First-principles data

r2SCAN predicts that orthorhombic LaTaO4 (lanthanum tantalate) [Cmc21, no. 36] (-1.2% biaxial strain in the (010) plane) has a lattice constant a of 3.905 Å, a lattice constant b of 14.89 Å, a lattice constant c of 5.581 Å, a density of 7.856 g/cm³, a mean distance to the nearest neighbour of 2.019 Å and a shortest distance from O to its first shell of neighbours of 1.897 Å. Experimentally, LaTaO4 (Cmc21) has a = 3.935, b = 14.757, c = 5.633 Å (diffraction, on the paper's own axes).
r2SCAN predicts that cubic AlCoMn2 [F-43m, no. 216] has a lattice constant a of 5.906 Å, a density of 6.311 g/cm³, a mean distance to the nearest neighbour of 2.558 Å, a shortest distance from Al to its first shell of neighbours of 2.558 Å and a longest distance from Al to its first shell of neighbours of 2.558 Å. In the lab, it shows a = 5.839 Å (inverse Heusler, arc-melted).
HSE06 predicts that hexagonal BeSTe2Zn2 [P63mc, no. 186] has a lattice constant a of 4.053 Å, a lattice constant c of 19.99 Å, a density of 4.987 g/cm³, a mean distance to the nearest neighbour of 2.379 Å, a shortest distance from Te to its first shell of neighbours of 2.488 Å and a longest distance from Te to its first shell of neighbours of 2.648 Å.
r2SCAN gives orthorhombic Nb2PdSi2 [Immm, no. 71] a lattice constant a of 3.770 Å, a lattice constant b of 5.224 Å, a lattice constant c of 7.724 Å, a density of 7.608 g/cm³, a mean distance to the nearest neighbour of 2.486 Å and a shortest distance from Nb to its first shell of neighbours of 2.694 Å.
r2SCAN predicts that CaMg2Ag3 [P4/mmm] has a lattice constant a of 3.431 Å, a lattice constant c of 10.36 Å, a density of 5.613 g/cm³ and a mean distance to the nearest neighbour of 2.917 Å.
r2SCAN gives tetragonal Ni2Si2Y [I4/mmm, no. 139] a lattice constant a of 3.948 Å, a lattice constant c of 9.489 Å, a density of 5.892 g/cm³, a mean distance to the nearest neighbour of 2.439 Å, a shortest distance from Ni to its first shell of neighbours of 2.287 Å and a longest distance from Ni to its first shell of neighbours of 2.287 Å. In experiments on it, a = 3.955, c = 9.568 Å (powder, X-ray diffraction).
r2SCAN predicts that monoclinic HgMgO3Zn [P2/m, no. 10] (-1% uniaxial strain along [001]) has a lattice constant a of 5.394 Å, a lattice constant b of 3.125 Å, a lattice constant c of 8.580 Å, a density of 7.881 g/cm³, a mean distance to the nearest neighbour of 2.045 Å and a mean transverse strain of 0.429 %.
r²SCAN+D3(BJ) predicts that monoclinic HfSe3 (hafnium triselenide) [P21/m, no. 11] (-0.5% biaxial strain in the (001) plane) has a lattice constant a of 5.371 Å, a lattice constant b of 3.706 Å, a lattice constant c of 9.480 Å, a density of 7.374 g/cm³, a mean distance to the nearest neighbour of 2.530 Å and a shortest distance from Hf to its first shell of neighbours of 2.705 Å. Experimentally, HfSe3 (P21/m) has a = 5.379 Å (295 K, powder X-ray diffraction, on the paper's own axes).